First-principles data

[AM05] rhombohedral AgInGe2O6(11-20) surface [R-3], 5.2 Å thick film: electron affinity = 4.64 eV
[rev-vdW-DF2] monoclinic AlSe [C2/m], two-dimensional (2D) nanosheet, N = 4 layers: electron affinity = 3.77 eV
[HSE06] rutile GeO2 [P42/mnm], (100) surface, 4.4 Å film: electron affinity = 5.64 eV
[PW91] TeO2, (001) thin film, ~9 Å thick, outermost Te replaced by Si: electron affinity = 3.11 eV
[revPBE] monoclinic Li3GaAl2O6(100) surface [C2/m], 8.7 Å thick film: electron affinity = 2.36 eV
[HSE06@PBE] rhombohedral GaAlO3(11-20) surface [R3c], 4.9 Å thick film: electron affinity = 4.62 eV
[revPBE] trigonal MgCd2PAs(11-20) surface [P3m1], 6.3 Å thick film: electron affinity = 4.61 eV
[PBE] half-Heusler LiCdAs [F-43m], (110) surface, 4.5 Å film: electron affinity = 3.31 eV
[HSE06@PBE] trigonal Al2AsSb(11-20) surface [P3m1], 10.4 Å thick film: electron affinity = 3.73 eV
[r2SCAN] greenockite (CdS), (11-20) surface plane, 8.3 Å thick film: electron affinity = 4.09 eV [measured: CdS (P63mc): electron affinity 4.8 eV (single crystal, photoemission)]
[PBE] MgSnN2 [R3m], (11-20) surface, 10.1 Å film: electron affinity = 4.66 eV
[PBEsol] trigonal HgZnSeTe(11-20) surface [P3m1], 4.3 Å thick film: electron affinity = 3.64 eV
[PBEsol] Hf3S4Se2, two-dimensional (2D) nanosheet: electron affinity = 5.15 eV
[r2SCAN] tetragonal NbP(110) surface [I41md], 8.2 Å thick film: electron affinity = 3.91 eV
[PBEsol] InSbTe3, two-dimensional (2D) nanosheet (remark: doubtful): electron affinity = 4.59 eV
[HSE06@PBE] tetragonal Ga3P2As(100) surface [I-4m2], 5.8 Å thick film: electron affinity = 4.78 eV
[PBEsol] orthorhombic Si2CGe(100) surface [Pmn21], 6.5 Å thick film: electron affinity = 4.48 eV
[PBEsol] tetragonal SnGeO4(100) surface [P-421m], 9.2 Å thick film: electron affinity = 6.32 eV
[PBE] hexagonal-diamond Ge(10-10) surface [P63/mmc], 10.4 Å thick hydrogen-passivated film: electron affinity = 3.37 eV
[PBE] orthorhombic Bi2Se3(100) surface [Pnma], 5.8 Å thick film: electron affinity = 4.52 eV
[HSE06] AlNbO4 [P21], (100) surface, 4.9 Å film: electron affinity = 4.19 eV
[PBEsol] orthorhombic BaAg2SnSe4(010) surface [I222], 3.7 Å thick film: electron affinity = 3.86 eV
[PBE] monoclinic GeSi2N4(010) surface [P21/m], 4.5 Å thick film: electron affinity = 5.31 eV
[r2SCAN] NaCl-type LaSb(110) surface, 4.6 Å thick film: electron affinity = 2.98 eV
[r2SCAN] trigonal Te(0001) surface [P3121], 6.0 Å thick film: electron affinity = 5.54 eV [measured: Te (P3121): electron affinity 4.6 eV]
[r2SCAN] gamma-CuI [F-43m], (110) surface, 18.9 Å film: electron affinity = 2.87 eV [measured: CuI (F-43m): electron affinity 3 eV]
[PBEsol] trigonal Li2ZrF6(10-10) surface, 17.2 Å thick film: electron affinity = 2.04 eV
[PBEsol] orthorhombic Pb5S4Se(010) surface [Immm], 8.9 Å thick film: electron affinity = 3.63 eV
[HSE06@PBE] rhombohedral KNaF2(11-20) surface [R-3m], 7.0 Å thick film: electron affinity = 0.89 eV
[PBEsol] orthorhombic AlInGaPSb2(110) surface [C2221], 11.5 Å thick film: electron affinity = 3.71 eV
[HSE06@PBE] zinc-blende GaP(110) surface, 7.8 Å thick film: electron affinity = 3.81 eV [measured: electron affinity 3.45 eV (single crystal, (110) face, cleaved surface, approximate preliminary value, photoemission)]
[HSE06] PtTe2, sheet: electron affinity = 3.88 eV